Simulation summary

| crystal | symmetry | case | measured | functional | remark | result |
|---|---|---|---|---|---|---|
| ZrTe₃ (zirconium tritelluride) | P2₁/m | - | volume = 28.95 Å³/atom (293 K, diffraction) | r2SCAN+rVV10 | - | volume 29.7 Å³ per atom |
| Na2PdAs2 | Cmcm | - | - | r2SCAN+rVV10 | - | density ρ 4.50 g/cm³; E_compound − E_competing phases 32 meV atom⁻¹; cohesive energy per atom 3.07 eV atom⁻¹ |
| yttrium zirconium fluoride YZrF₇ | P4₂nm | element: F, temperature: 800, vacancies: 0 | - | PET-MAD corrected by r2SCAN, by classical dynamics | - | log₁₀ F tracer diffusivity (or upper bound) in the defect-free crystal at 800 K from MD with a DFT-corrected potential -5.90 cm²/s; log F-ion conductivity (or upper bound) of the defect-free crystal at 800 K -1.16 log₁₀ of S/cm; Ea for F diffusion (perfect lattice, DFT-corrected MLIP-MD) 0.30 eV |
| TlSbF₆ (thallium hexafluoroantimonate) | R3̄ | - | - | r2SCAN | - | net magnetization 0.00 μB per atom |
| Ba₄Ta₃O₈N₂ | I4/mmm | (001) facet | - | r2SCAN | - | electron work function 1.88 eV |
| BaIn2SiTe6 | I422 | (211) surface | - | r2SCAN+rVV10 | - | surface formation energy 0.35 J m⁻² |
| potassium magnesium bromide K₂MgBr₄ | I4/mmm | - | - | r2SCAN | - | volume 32.5 Å³ per atom |
| LaSiI | P3̄m1 | - | - | vdW-DF3-opt2 | - | volume 30.0 Å³ per atom |
| barium strontium oxide Ba₄Sr₁₅O₁₉ | P1̄ | - | - | r2SCAN | - | density ρ 5.25 g/cm³; E_compound − E_competing phases 20 meV atom⁻¹; cohesive energy per atom 5.25 eV atom⁻¹ |
| cerium iridium boride CeIr₂B₂ | Fddd | - | - | r2SCAN | - | density ρ 12.05 g/cm³; E_compound − E_competing phases -35 meV atom⁻¹; cohesive energy per atom 6.95 eV atom⁻¹; density of states at the Fermi level 0.53 per eV per atom |
| actinium ruthenium silicide AcRuSi₃ | I4mm | - | - | r2SCAN | - | density ρ 7.19 g/cm³; cohesive energy per atom 5.41 eV atom⁻¹; density of states at the Fermi level 0.378 per eV per atom |
| potassium palladium antimonide K₂Pd₇Sb₂ | P321 | - | - | r2SCAN+rVV10 | - | volume 26.0 Å³ per atom |
| PbSbF₉ | R3̄ | - | - | optB86b-vdW | - | volume 14.0 Å³ per atom |
| AcPo | Fm-3m | - | - | PBE | - | volume 40.4 Å³ per atom |
| samarium rhodium boride SmRh₃B₂ | P6/mmm | - | - | r2SCAN | 4f moments left out | net magnetization 0.00 μB per atom |
| ordered CuI₀.₅Cl₀.₅ | P4/nmm | - | - | HSE06 | - | theoretical smallest direct gap 2.57 eV |